1. TaHfSi4C6 (Cm): SG4 formation energy from the elements 0.01 eV atom⁻¹
2. CsHP2MoO9 (P21/c): r²SCAN formation energy from the elements -2.20 eV atom⁻¹
3. BiAs5Se6Te3 (P3m1): DFT-LDA (remark: doubtful: it includes the strain energy of another functional's geometry) formation energy from the elements -0.07 eV atom⁻¹
4. Cu4CdHgCl8 (Amm2): GGA-PBEsol formation energy from the elements -0.60 eV atom⁻¹
5. ε-indium monoselenide: r²SCAN+D3(BJ) formation energy from the elements -0.67 eV atom⁻¹ [measured: InSe (R3m): formation enthalpy = -118 kJ/mol, or -0.611 eV per atom (at 298 K)]
6. Zr2WMoS8 (Pmm2): r²SCAN-L (remark: doubtful: it includes the strain energy of another functional's geometry) formation energy from the elements -1.13 eV atom⁻¹
7. PtCs2IClBr2 (Pm): HSE formation energy from the elements -1.39 eV atom⁻¹
8. ordered Ca3Sn0.5Si0.5O (P4/mmm): GGA-PBEsol formation energy from the elements -1.63 eV atom⁻¹
9. ScHf3Sb2 (P-4m2): HSE (remark: doubtful: it includes the strain energy of another functional's geometry) formation energy from the elements -0.51 eV atom⁻¹
10. Hf2NbNi4Ge4 (Immm): AM05 (remark: doubtful: it includes the strain energy of another functional's geometry) formation energy from the elements -0.65 eV atom⁻¹
11. CuAlSSe (Pc), P1 order with 50% unlike pairs: r²SCAN formation energy from the elements -0.87 eV atom⁻¹
12. Rh7Ir (Fm-3m): GGA-PBEsol formation energy from the elements -0.01 eV atom⁻¹